At the MACE-MPA-0 (machine-learned potential) level, tetragonal PbRu2HfO6 (P4/mmm) shows an atomic volume of 12.2 Å³ per atom. At the SevenNet-0 (machine-learned potential) level, orthorhombic Sr2CaPb3O9 (Cmmm) shows an atomic volume of 15.7 Å³ per atom. At the PET-OMAD-S (machine-learned potential) level, Mg2SSe (P3m1) shows an atomic volume of 24.3 Å³ per atom. According to GGA-PBEsol, FeCoNi2 (Pmm2) (-3% biaxial strain in the (001) plane) has an atomic volume of 10.3 Å³ per atom. At the DFT-LDA level, cubic CdHgNi4O8 (F-43m) shows an atomic volume of 10.5 Å³ per atom. At the MACE-MPA-0 (machine-learned potential) level, trigonal GaAlNAs (P3m1) shows an atomic volume of 16.2 Å³ per atom. Experiment gives unstrained CsCu2Cl3 (Cmcm) a volume of 26.35 Å³/atom (diffraction). According to r²SCAN, orthorhombic CsCu2Cl3 (Cmcm) (under biaxial strain of +4.5% in the (001) plane) has an atomic volume of 27.8 Å³ per atom. According to PBE+D3(BJ), trigonal InGa3Te4 (P3m1) (uniaxial strain ε = +1.5% along [1-100]) has an atomic volume of 31.3 Å³ per atom. At the GGA-PBEsol level, hexagonal YAgSn (P-62m) shows an atomic volume of 22.7 Å³ per atom. According to optB88-vdW, monoclinic MnPS3 (C2/m) (under biaxial strain of +0.8% in the (001) plane) has an atomic volume of 20.7 Å³ per atom. According to r²SCAN, CaAl2HfO6 (R32) (at 10 GPa) has an atomic volume of 9.3 Å³ per atom. At the rigid-ion Morse (force field) level, Sn3Si2GeO12 (P2) shows an atomic volume of 15.2 Å³ per atom. At the LAK level, cubic PdCd3 (Pm-3m) shows an atomic volume of 20.4 Å³ per atom. At the rigid-ion Morse (force field) level, Ba2ZrSnO6 (P4/mmm) (P4/mmm order with 67% unlike pairs) shows an atomic volume of 14.4 Å³ per atom. According to SevenNet-l3i5 (machine-learned potential), trigonal CdMg2Bi2 (P-3m1) has an atomic volume of 30.3 Å³ per atom. When Au (Fm-3m) is measured, the volume is 16.88 Å³/atom (293 K, diffraction). According to PET-OMat-S (machine-learned potential), Au has an atomic volume of 17.9 Å³ per atom. According to r²SCAN, orthorhombic Li2BrCl (Imma) has an atomic volume of 18.4 Å³ per atom. At the DFT-LDA level, trigonal Ti3S2Se4 (P3m1) shows an atomic volume of 19.2 Å³ per atom. At the PBE+D3(BJ) level, trigonal Ti2S2SeTe (P3m1) shows an atomic volume of 21.1 Å³ per atom. According to SevenNet-0 (machine-learned potential), In4O4SeS (P-6m2) has an atomic volume of 15.8 Å³ per atom. In the lab, LiPtGa2 (Fm-3m) shows a volume of 13.87 Å³/atom (diffraction). At the GGA-PBEsol level, cubic LiPtGa2 (Fm-3m) shows an atomic volume of 14.1 Å³ per atom. According to DFT-LDA, rhombohedral BiAs (R3m) has an atomic volume of 26.8 Å³ per atom. At the r2SCAN+rVV10 level, Sn2Ge2SeSTe2 (Pm) (+3% biaxial strain in the (001) plane) shows an atomic volume of 28.1 Å³ per atom. At the r²SCAN level, orthorhombic WGeSi (Ibam) shows an atomic volume of 14.2 Å³ per atom. When VSi2 (P6422) is measured, the volume is 12.82 Å³/atom (diffraction). At the GGA-PBE level, orthorhombic VSi2 (Cmcm) shows an atomic volume of 13.2 Å³ per atom. According to WC, trigonal NiCuIn (P3m1) has an atomic volume of 14.5 Å³ per atom. At the SevenNet-l3i5 (machine-learned potential) level, orthorhombic ScInAl2N4 (Imma) (Imma chemical order, 62% hetero-pairs) shows an atomic volume of 10.5 Å³ per atom. According to GFN1-xTB (tight binding), orthorhombic RuCo3Si8 (Cmmm) has an atomic volume of 14.4 Å³ per atom. At the SevenNet-l3i5 (machine-learned potential) level, tetragonal Ba3ZrSn2O9 (P4/mmm) shows an atomic volume of 14.9 Å³ per atom. According to GGA-PBEsol, tetragonal LiHg6Cd (P4/mmm) has an atomic volume of 21.5 Å³ per atom. According to GGA-PBE, trigonal HfSi3C4 (P3m1) (pressure: 20 GPa) has an atomic volume of 10.8 Å³ per atom. In the lab, Mg2SiO4 (Fd-3m) shows a volume of 9.36 Å³/atom (diffraction). At the MACE-MPA-0 (machine-learned potential) level, ringwoodite (Mg2SiO4) shows an atomic volume of 9.8 Å³ per atom.